- Fe-Co-Pt-Ni compound FeCoPtNi [Pmmm, #47], -1.2% (010) biaxial strain: PBEsol net spin moment 1.38 μ_B/atom; vs experimental value: unstrained Fe0.25Co0.25Ni0.25Pt0.25 (alloy, Fm-3m): saturation moment per atom 1.456 μB (50 K, isothermal magnetization curve)
- Ba₂CuS₃ (barium copper sulfide) [P6̄, #174], at 1.5 GPa: PBE net spin moment 0.16 μ_B/atom